Ta5Rh4Pd [P4/mmm] by vdW-DF-C09 -> computed band gap 0.00 eV
CuP₂BiSe₆ [R-3, rhombohedral] by HSE06+D3 -> computed band gap 2.08 eV [experiment: CuP2BiSe6 (P-31c): band gap = 1.2 eV (powder, 295 K, diffuse reflectance)]
Ta₈Cr [I4/mmm, tetragonal], (110) surface plane, t_film = 20.6 Å by HISS -> computed band gap 0.00 eV
Y4CoAg [C2/c], (100) surface, 12.2 Å film by r²SCAN -> computed band gap 0.00 eV
GaSiO3 [P-31m], (10-10) surface, 8.1 Å film by GGA-PBEsol -> computed band gap 3.06 eV
LaPt₂Zn₄ [P4₂/mnm, tetragonal], (100) surface plane, t_film = 11.3 Å by HSE06 -> computed band gap 0.00 eV
NiCuIn₄ [P4/mmm, tetragonal], (101) surface plane, t_film = 7.1 Å by HSE06 -> computed band gap 0.00 eV
La2Pt3PdSn2 [P3m1], (11-20) surface, 11.5 Å film by rMS-RPBEl -> computed band gap 0.00 eV
ordered In₀.₇₅Al₀.₂₅Sb₀.₂₅As₀.₇₅ [Amm2, orthorhombic] by LAK -> computed band gap 0.68 eV
CoAuIn3 [P3m1], (11-20) surface, 4.5 Å film by HISS -> computed band gap 0.00 eV
CrRu₂ [Pnma, orthorhombic], (100) surface plane, t_film = 10.3 Å by LDA -> computed band gap 0.00 eV
Zr₂CoSi₂ [C2/m, monoclinic] by HSE06 -> computed band gap 0.00 eV